Calculations on PaBr₄ [I4₁/amd] with HSEsol yield a largest on-site spin moment of 0.940 μ_B. With LDA, we obtain for neutral H in an interstitial position (Hᵢ) in VCd₂AsO₇ [Cm] (33-atom cell) (remark: doubtful) a largest on-site spin moment of 0.766 μ_B. With PBEsol+U, we obtain for the Mo₂FeRbO₈ (101̄0) surface [P3̄m1] (14.6 Å film) a largest on-site spin moment of 4.085 μ_B. Calculations on the PbFCl-type PrOCl (100) surface [P4/nmm] (4.0 Å film) with PBE yield a largest on-site spin moment of 1.904 μ_B. Calculations on SnMnBa₂O₆ [P3̄m1] with PBEsol+U yield a largest on-site spin moment of 2.913 μ_B. With PBEsol, we obtain for a Se-for-Br substitution (SeBr) in Cs₂IBr [P4/mmm] (1 in 8) (remark: doubtful) a largest on-site spin moment of 0.488 μ_B. With PBEsol, we obtain for MnLi₃O₂F₂ [Cmmm] a largest on-site spin moment of 3.480 μ_B. Calculations on CsCl-type CoBe with PBE yield a largest on-site spin moment of 0.367 μ_B. With PBEsol, we obtain for the SnVO₄ (100) surface [Cmmm] (13.0 Å film) a largest on-site spin moment of 0.756 μ_B. With PBEsol+D3(BJ), we obtain for a neutral Cd-site vacancy (VCd) in CdTe [P3m1] (36-atom cell) a largest on-site spin moment of 0.000 μ_B. As measured, FeBr3 (R-3) has an ordered moment of 4.9 μB (single crystal, for Fe, 4.8 K, single-crystal neutron diffraction). With HSE06, we obtain for FeBr₃ [R3̄] a largest on-site spin moment of 4.006 μ_B. Calculations on a Ti-for-Sc substitution (TiSc) in thortveitite-type Sc₂Si₂O₇ (1 in 6) with PBE yield a largest on-site spin moment of 0.845 μ_B.